crystal & space group & case & theory & remark & net spin moment [μ_B/atom] & measured \\
\hline
Re2Ba6N6O & R-3 & -1.6% (0001) biaxial strain & SOGGA & - & 0.00 & - \\
PtCr2WC & P4/mmm & +0.5% (001) biaxial strain & PBEsol & - & 0.00 & - \\
Fe2Ba2O5 & P4/mmm & UUDD spin arrangement & PBEsol+U & - & 0.00 & - \\
FeF3 & Pm-3m & spins parallel & LDA & - & 1.01 & - \\
C2H4N2NiO4 & P21/c & - & HISS & not the ground state & 0.15 & - \\
Heusler LuNi2Sn & Fm-3m & on the lattice of UNi2Sn & LDA & - & 0.00 & - \\
In3ZnNd & I4mm & - & HSE06 & - & 0.64 & - \\
FeSi2 & I4/mmm & - & TM & - & 0.23 & - \\
CoSnBiSb & Pm & - & LDA & - & 0.24 & - \\
VIn2F6 & C2/m & magnetic moments reversed on every other (001) plane & BLYP & - & 0.00 & - \\
ZnCoIrTa & F-43m & - & rMS-RPBEl & - & 0.25 & - \\
CrZn3Se4 & P-43m & spins alternating (110) planes & PBEsol & - & 0.00 & - \\
SnCoMn2 & F-43m & at 20 GPa & LAK & - & 2.19 & SnCoMn2 (F-43m) at ambient pressure: saturation moment per atom 0.745 μB (polycrystal, 5 K, SQUID) \\
MoMn2N & R3m & -2% (11-20) biaxial strain & HISS & doubtful: the cells may be in different spin or electronic states, so their differences needn't come from the stated change & 1.22 & - \\
Mo2Ag3Co3 & Amm2 & +1.5% uniaxial strain along [010] & r2SCAN & - & 0.60 & - \\
hexagonal Mn3Ge & P63/mmc & uniaxial ε_[0001] = +1.5%, ε⊥ = 0 & r2SCAN & - & 2.65 & unstrained Mn3Ge (D0_22, I4/mmm): saturation moment per atom 0.23 μB (298 K, composition Mn3.4Ge) \\
Pd9Mn2Zr & P4/mmm & +1.2% strain applied along the [100] axis & OFR2 & - & 0.72 & - \\
Ta2NiO6 & P42/mnm & - & rMGGAC & - & 0.22 & - \\
V5Ge3 & P63/mcm & +3% biaxial strain in the (0001) plane, other dimensions held & PBEsol & - & 0.19 & - \\
Ti8Co3Ag & P4/mmm & - & LDA & - & 0.00 & - \\
FeSrBa2O6 & Fm-3m & - & r2SCAN & - & 0.40 & - \\
VTlAgF6 & F-43m & -4.5% (111) biaxial strain & PBEsol & - & 0.11 & - \\
FeMnSe2 & P-4m2 & - & rev-vdW-DF2+SOC & - & 0.74 & - \\
Ni16RuCo & C2/m & - & PBEsol & - & 0.71 & - \\
VInBaF6 & P3m1 & ↑↑↓ & WC & - & 0.07 & - \\
CsReCl6 & R-3m & at 1 GPa & PBEsol & - & 0.25 & - \\
MnCsCl3 & Pm-3m & - & GAM & - & 0.00 & - \\
Ni5Fe4 & I4/m & - & r2SCAN & - & 1.65 & - \\
Hf3RhCo4Ir4 & P2/m & - & PBEsol & - & 0.08 & - \\
NiPdCo2Fe6 & P4mm & - & r2SCAN & - & 2.23 & - \\
SnCo2Ni5 & I4/mmm & at 10 GPa & HSE03 & - & 0.86 & - \\
Al11Cr4 & P-1 & at 4 GPa & r2SCAN & doubtful: the cells may differ in a second way, such as a distortion that only some of them made, so their differences needn't come from the stated change & 0.07 & - \\